anatase-type zirconia (space group I4_1/amd); rigid-ion Morse (force field); atomic volume: 14.2 Å^3/atom; vs experiment: ZrO2 (P21/c): volume = 11.72 Å³/atom (diffraction)
ordered Cd0.5Zn0.5O (space group R3m), +1% biaxial strain in the (0001) plane; PBEsol; atomic volume: 13.8 Å^3/atom
AlMg14Sb (space group P-6m2); PET-MAD-S 1.6 (machine-learned potential); atomic volume: 22.2 Å^3/atom
sodium sulfate-V; r²SCAN; atomic volume: 12.3 Å^3/atom; vs experiment: volume = 12.67 Å³/atom (diffraction)
fcc Ir (space group Fm-3m); vdW-DF-cx; atomic volume: 14.2 Å^3/atom; vs experiment: volume = 14.15 Å³/atom (diffraction)
BaSrTi2O6 (space group Amm2), +0.75% uniaxial strain along [001]; rigid-ion Morse (force field) (remark: doubtful); atomic volume: 12.5 Å^3/atom
Li2Mg3As2S (space group P4/mmm); PBE; atomic volume: 18.1 Å^3/atom
baddeleyite-type NOTa, -1.2% uniaxial strain along [001]; PBE; atomic volume: 10.8 Å^3/atom; vs experiment: unstrained NOTa (P21/c): volume = 10.76 Å³/atom (diffraction)
B82 InNi2; PBE; atomic volume: 14.2 Å^3/atom; vs experiment: volume = 13.56 Å³/atom (diffraction)
Ga4As3Sb (space group R3m), -2.4% biaxial strain in the (0001) plane; LDA; atomic volume: 23.0 Å^3/atom
CrO4W (space group Cmmm); MACE-MPA-0 (machine-learned potential) (remark: doubtful: it relaxed to a cell whose proportions differ from the given one's by over 8%); atomic volume: 11.4 Å^3/atom
GaP3Sb2 (space group Imm2); PBEsol; atomic volume: 21.2 Å^3/atom
Li2Sr2CTe (space group Pmn21), +0.8% uniaxial strain along [100]; PET-OMat-S (machine-learned potential); atomic volume: 23.5 Å^3/atom
zirconium germanate (space group I-4m2), +1.5% biaxial strain in the (110) plane; r²SCAN; atomic volume: 12.6 Å^3/atom; vs experiment: unstrained ZrGeO4 (I41/a): volume = 10.41 Å³/atom (diffraction)
CGeOSn (space group R3m); SevenNet-0 (machine-learned potential); atomic volume: 15.5 Å^3/atom
MoReS4 (space group P-3m1), at 4 GPa; PBE+D3(BJ); atomic volume: 16.0 Å^3/atom
Mg3Y (space group Fm-3m), at 3 GPa; r²SCAN; atomic volume: 22.9 Å^3/atom
β-GaS (space group P63/mmc), -1.5% uniaxial strain along [1-100]; PBE+D3(BJ); atomic volume: 21.3 Å^3/atom; vs experiment: unstrained GaS (P63/mmc): volume = 21.57 Å³/atom (diffraction)
PScSe2Te2 (space group P-6m2); rev-vdW-DF2; atomic volume: 25.5 Å^3/atom
ordered In0.5Ga0.5 (space group Aem2), -1.2% uniaxial strain along [001]; r²SCAN; atomic volume: 23.9 Å^3/atom
Li5Sb (space group R32), +0.8% biaxial strain in the (0001) plane; PET-MAD-S 1.6 (machine-learned potential); atomic volume: 18.5 Å^3/atom
HfTaN2 (space group P-6m2), +1.5% uniaxial strain along [0001]; r²SCAN; atomic volume: 11.1 Å^3/atom
C3Hf2N3Zr4 (space group C2/m); PET-OMAD-S (machine-learned potential); atomic volume: 12.1 Å^3/atom
L12 MnPt3, spins alternating (001) planes; optB88-vdW; atomic volume: 15.2 Å^3/atom; vs experiment: MnPt3 (Pm-3m): volume = 14.80 Å³/atom (diffraction)